{"compound": "As₂ClCo₂P", "space_group": "P2₁, monoclinic", "system": "sheared by +3.6% between the [001] and [010] axes", "method": "DFT (PBEsol)", "remark": "doubtful: the average over energy may be far from the value at the Fermi level itself, and can even change the other way", "density of states N(E) averaged over approximately EF ± 0.4 eV [states/eV per atom]": 0.359}
{"compound": "CrN₂Ru", "space_group": "P3m1, trigonal", "system": "lattice parameters set to RuWN₂ values", "method": "DFT-LDA", "total magnetic moment per atom [μ_B/atom]": 0.19}
{"compound": "IrNi₃", "space_group": "R3̄m, rhombohedral", "method": "DFT (PBEsol)", "density of states N(E) averaged over approximately EF ± 0.2 eV [states/eV per atom]": 1.802, "mean Fermi velocity ⟨vF⟩ [10⁵ m/s]": 2.306, "DOS spin polarization near EF [%]": -41.75, "maximum site-projected spin moment [μ_B]": 0.703}
{"compound": "Cl₃CsCu₂", "space_group": "Cmcm, orthorhombic", "experiment": "Cl3CsCu2 (Cmcm): optical gap = 4.33 eV (film, 90 K, optical absorption)", "method": "PBE+rVV10L", "calculated minimum direct energy gap [eV]": 1.936}
{"compound": "pyrargyrite (Ag₃S₃Sb)", "experiment": "refractive index = 3.1 (pyrargyrite, at 589 nm)", "method": "r2SCAN meta-GGA", "lowest zone-center optical phonon frequency (negative if imaginary) [cm^-1]": 15.24, "average ε∞": 7.943, "zero-frequency electronic refractive index (directional average)": 2.818}
{"compound": "HfZrTa2Se8", "space_group": "P2/m", "method": "PBE+D3(BJ)", "atomic volume [Å³/atom]": 22.5}
{"compound": "Al₂NiRh", "space_group": "P4/mmm, tetragonal", "method": "SevenNet-0 (machine-learned potential)", "remark": "without LO-TO splitting", "maximum zone-center phonon frequency (no LO-TO splitting) [cm^-1]": 372}
{"compound": "Ge2Sb2Te5", "space_group": "Cm", "method": "PET-MAD-S 1.6 (machine-learned potential)", "atomic volume [Å³/atom]": 31.8}